Calculated properties

Q: What does r²SCAN+U give for vanadium trifluoride (space group C2/c)?
A: The cell volume per atom is 12.6 A^3/atom.
Experiment gives VF3 (R-3c) a volume of 12.95 Å³/atom (diffraction).

Q: What does r²SCAN+rVV10 give for YB (space group R$\bar{3}$m)?
A: The cell volume per atom is 17.1 A^3/atom.

Q: What does r²SCAN give for Au2GeBi (space group Pmmn)?
A: The cell volume per atom is 22.5 A^3/atom.

Q: What does r²SCAN+rVV10 give for La$_6$P$_2$SeS$_3$ (space group C2/m)?
A: The cell volume per atom is 26.5 A^3/atom.

Task: estimate the r²SCAN+rVV10 result for SrNi(CN)$_4$·5H$_2$O (space group C2/m).
Answer: cell volume per atom 10.6 A^3/atom

Q: What does r²SCAN give for MgCo2P (space group Pnma)?
A: The cell volume per atom is 12.5 A^3/atom.

Task: estimate the r²SCAN+rVV10 result for CsMgSbS$_3$ (space group P2$_1$/m).
Answer: cell volume per atom 31.0 A^3/atom

Task: estimate the r²SCAN result for IrAg3I2F6 (space group C2/m).
Answer: cell volume per atom 19.9 A^3/atom

Q: What does r²SCAN give for Hf6MnGa2 (space group P-62m)?
A: The cell volume per atom is 19.5 A^3/atom.

Q: What does r²SCAN+rVV10 give for CuSbSe3 (space group Cmc21)?
A: The cell volume per atom is 24.0 A^3/atom.

Q: What does r²SCAN give for MnCoB2 (space group Pmn21)?
A: The cell volume per atom is 8.0 A^3/atom.

Q: What does r²SCAN give for Hf$_4$CS$_5$ (space group C2/m)?
A: The cell volume per atom is 18.8 A^3/atom.